Simulation summary

[DFT-HSE06] HfZr2N4 (space group Pnma): net magnetic moment = 0.00 μB/atom
[DFT-r2SCAN] tetragonal Ba1 Cr1 N2 (space group No. 122): net magnetic moment = 0.50 μB/atom
[DFT-r2SCAN] orthorhombic Co3 Ga8 Y3 (space group No. 71): net magnetic moment = 0.00 μB/atom
[DFT-r2SCAN] orthorhombic B4 Mn3 W3 (space group No. 38): net magnetic moment = 0.00 μB/atom
[DFT-r2SCAN] orthorhombic Cl1 Li1 O4 (space group No. 62): net magnetic moment = 0.00 μB/atom
[r2SCAN+U+rVV10] Sr2Cu2O5 (space group Pna21): net magnetic moment = 0.00 μB/atom
[r2SCAN+U] MnP4O11 (space group P-1) (remark: the magnetic order is undecided): net magnetic moment = 0.00 μB/atom
[r2SCAN+U] monoclinic O6 Si2 V1 (space group No. 15) (remark: the magnetic order is undecided): net magnetic moment = 0.11 μB/atom
[DFT-r2SCAN] orthorhombic Ce1 Ga2 Ni1 (space group No. 65) (remark: the magnetic order is undecided): net magnetic moment = 0.00 μB/atom
[DFT-HSE06] monoclinic Ca5 Mn1 O6 (space group No. 12): net magnetic moment = 0.00 μB/atom
[r2SCAN+rVV10] monoclinic As1 Cd1 Sb1 (space group No. 5): net magnetic moment = 0.00 μB/atom
[DFT-r2SCAN] monoclinic Li5 O5 Sb1 (space group No. 12): net magnetic moment = 0.00 μB/atom
[LAK] chalcopyrite-type BeSiP₂: net magnetic moment = 0.00 μB/atom
[r2SCAN+rVV10] tetragonal Pb1 Te2 (space group No. 140): net magnetic moment = 0.00 μB/atom
[DFT-r2SCAN] tetragonal Ga1 Rh5 Zr2 (space group No. 123): net magnetic moment = 0.00 μB/atom
[DFT-r2SCAN] monoclinic Fe5 Si3 Zr1 (space group No. 11): net magnetic moment = 0.45 μB/atom
[DFT-r2SCAN] monoclinic In5 Mg7 (space group No. 12): net magnetic moment = 0.00 μB/atom
[DFT-r2SCAN] tetragonal Ga5 Mn2 Sc1 (space group No. 139): net magnetic moment = 0.00 μB/atom
[DFT-r2SCAN] Co5O8 (space group F-43m): net magnetic moment = 0.38 μB/atom
[r2SCAN+U] orthorhombic Cs2 F5 V1 (space group No. 62): net magnetic moment = 0.00 μB/atom
[DFT-r2SCAN] monoclinic Ca1 Ge1 N1 (space group No. 12): net magnetic moment = 0.00 μB/atom
[DFT-r2SCAN] tetragonal Cu1 P2 U1 (space group No. 139): net magnetic moment = 0.57 μB/atom; vs experimental value: net moment = 0.245 μB/atom (by magnetic measurements, on a single crystal)
[DFT-r2SCAN] orthorhombic Ba4 Si3 Zn1 (space group No. 25): net magnetic moment = 0.00 μB/atom
[DFT-r2SCAN] monoclinic S2 Y1 (space group No. 14): net magnetic moment = 0.00 μB/atom
[DFT-r2SCAN] trigonal Ca6 Cl1 F2 N3 (space group No. 164): net magnetic moment = 0.00 μB/atom
[r2SCAN+rVV10] rhombohedral C1 Cl1 La2 (space group No. 166): net magnetic moment = 0.00 μB/atom
[r2SCAN+rVV10] cubic Cu6 S8 Ti1 W1 (space group No. 216): net magnetic moment = 0.00 μB/atom
[r2SCAN+rVV10] monoclinic ordered CuGaTe₁.₅S₀.₅ (space group No. 5): net magnetic moment = 0.00 μB/atom
[r2SCAN+rVV10] orthorhombic Ba1 Cl1 I1 (space group No. 62): net magnetic moment = 0.00 μB/atom
[DFT-r2SCAN] Sr3SnI2 (space group Immm): net magnetic moment = 0.00 μB/atom
[DFT-r2SCAN] triclinic Li2 Mo3 S4 (space group No. 2): net magnetic moment = 0.00 μB/atom
[r2SCAN+U+rVV10] sarcopside-type Ni₃(PO₄)₂: net magnetic moment = 0.00 μB/atom